{"formula": "alpha-quartz SiO2", "sg": "P3221", "case": "(0001) surface, 9.1 Å film", "measured": "SiO2 (amorphous): ionisation energy 9.4 eV", "xc": "PBEsol", "E_vac − E_VBM [eV]": 8.36}
{"formula": "SnZnPAs(010)", "sg": "Cc, monoclinic", "case": "12.3-Å-thick slab", "xc": "PBE", "E_vac − E_VBM [eV]": 5.00}
{"formula": "Al₂GeSiO₇(010)", "sg": "Cm, monoclinic", "case": "3.9-Å-thick slab", "xc": "HSE06@PBE", "E_vac − E_VBM [eV]": 7.09}
{"formula": "InAgTe₂(112̄0)", "sg": "R3m, rhombohedral", "case": "9.3-Å-thick slab", "xc": "WC", "E_vac − E_VBM [eV]": 5.06}
{"formula": "Sn₂CdO₃(100)", "sg": "C2/m, monoclinic", "case": "4.6-Å-thick slab", "xc": "r2SCAN", "E_vac − E_VBM [eV]": 4.39}
{"formula": "Ge₂SSe", "sg": "P2₁/m, monoclinic", "case": "sheet, thickness of 4 layers", "measured": "Ge2SSe (alloy, Pnma): ionisation energy 5.6 eV (XPS)", "xc": "HSE06@PBE", "E_vac − E_VBM [eV]": 5.01}
{"formula": "ZrHf₃SSe₇", "sg": "Cm, monoclinic", "case": "sheet, thickness of 2 layers", "xc": "PBE+D3(BJ)", "E_vac − E_VBM [eV]": 5.52}
{"formula": "scheelite-type ReAgO₄(001)", "case": "11.6-Å-thick slab", "xc": "PBE", "E_vac − E_VBM [eV]": 7.43}
{"formula": "TlInSe2", "sg": "I4/mcm", "case": "(101) surface, 7.6 Å film", "xc": "HSE06", "E_vac − E_VBM [eV]": 5.18}
{"formula": "W2MoS6", "case": "sheet", "xc": "HSE03", "E_vac − E_VBM [eV]": 6.11}
{"formula": "BiScSTe2", "sg": "R3m", "case": "sheet, 1 layer", "xc": "HSE06", "remark": "doubtful", "E_vac − E_VBM [eV]": 6.15}
{"formula": "Hg2SSe", "sg": "P3m1", "case": "(11-20) surface, 6.4 Å film", "xc": "PBE", "E_vac − E_VBM [eV]": 5.63}
{"formula": "GaAgNBr(112̄0)", "sg": "R3m, rhombohedral", "case": "8.3-Å-thick slab", "xc": "r2SCAN", "E_vac − E_VBM [eV]": 6.35}
{"formula": "zinc-blende ZnS", "sg": "F-43m", "case": "(110) surface, 15.1 Å film", "measured": "ionisation energy 7.5 eV ((110) face, photoemission)", "xc": "PBE", "E_vac − E_VBM [eV]": 6.01}
{"formula": "GaInAl₂O₆(101̄0)", "sg": "P3̄m1, trigonal", "case": "5.4-Å-thick slab", "xc": "HSE06@PBE", "E_vac − E_VBM [eV]": 7.49}
{"formula": "MgZnSe2", "sg": "R3m", "case": "(11-20) surface, 8.2 Å film", "xc": "WC", "E_vac − E_VBM [eV]": 6.01}
{"formula": "B1 PbTe(001)", "case": "6.4-Å-thick slab", "measured": "PbTe (Fm-3m): ionisation energy 5 eV (sum of gap and electron affinity)", "xc": "HSE06@PBE", "E_vac − E_VBM [eV]": 4.60}
{"formula": "α-cristobalite-like CO2", "sg": "P41212", "case": "(001) surface, 16.9 Å film", "xc": "r2SCAN+D3(BJ)", "E_vac − E_VBM [eV]": 9.43}
{"formula": "GeSi3", "sg": "P21/m", "case": "(010) surface, 7.8 Å film, hydrogen-capped", "xc": "PBE", "E_vac − E_VBM [eV]": 4.86}
{"formula": "In₅P₃Sb₂(100)", "sg": "Imm2, orthorhombic", "case": "8.6-Å-thick slab", "xc": "PBEsol", "E_vac − E_VBM [eV]": 4.95}
{"formula": "AlH3", "sg": "R-3c", "case": "(11-20) surface, 8.8 Å film", "xc": "HSE06", "E_vac − E_VBM [eV]": 7.23}
{"formula": "Al₄Te₂SeS", "case": "sheet", "xc": "PBEsol", "remark": "doubtful", "E_vac − E_VBM [eV]": 5.02}
{"formula": "roquesite (InCuS₂)", "case": "(110) facet, 7.8-Å-thick slab", "measured": "InCuS2 (I-42d): ionisation energy 5.05 eV", "xc": "HSE03", "E_vac − E_VBM [eV]": 5.68}
{"formula": "scheelite NbLaO₄(001)", "case": "8.8-Å-thick slab", "xc": "PBEsol", "E_vac − E_VBM [eV]": 6.87}
{"formula": "Hg₃Cd₃S₃TeSe₂(101̄0)", "sg": "P31m, trigonal", "case": "19.3-Å-thick slab", "xc": "PBE", "E_vac − E_VBM [eV]": 5.37}
{"formula": "AlScN₂(112̄0)", "sg": "P3m1, trigonal", "case": "5.0-Å-thick slab", "xc": "PBEsol", "E_vac − E_VBM [eV]": 4.34}
{"formula": "SnSiO4", "sg": "Pmn21", "case": "(100) surface, 5.9 Å film", "xc": "HSE06@PBE", "E_vac − E_VBM [eV]": 8.90}
{"formula": "chalcopyrite BeSiN₂(110)", "sg": "I4̄2d, tetragonal", "case": "5.8-Å-thick slab", "xc": "RPBE", "E_vac − E_VBM [eV]": 6.11}
{"formula": "CdMnTe2", "sg": "P3m1", "case": "(11-20) surface, 4.5 Å film", "xc": "PBEsol", "remark": "not the ground state", "E_vac − E_VBM [eV]": 4.98}
{"formula": "ZnMgTe₂(112̄0)", "sg": "P3m1, trigonal", "case": "8.8-Å-thick slab", "xc": "PBEsol", "E_vac − E_VBM [eV]": 5.62}
{"formula": "AlGaN₂", "case": "(100) film, t_film ≈ 10 Å, surface ∥ parent {11-20}_hex, Sb replacing the outermost Al", "xc": "PBE", "E_vac − E_VBM [eV]": 5.12}
{"formula": "SnGeSe₂", "sg": "Pmc2₁, orthorhombic", "case": "sheet, thickness of 3 layers", "xc": "rev-vdW-DF2", "remark": "doubtful", "E_vac − E_VBM [eV]": 3.96}